Calculated properties

crystal; symmetry; case; expt.; functional; volume [Å³/atom]
triclinic In₄NPAs₂; No. 1; P1 order with 50% unlike pairs; -; PET-OMat-S (machine-learned potential); 24.9
hcp Cu; No. 194; -; Cu (Fm-3m): volume 11.50 Å³/atom (diffraction); MEAM (force field); 11.8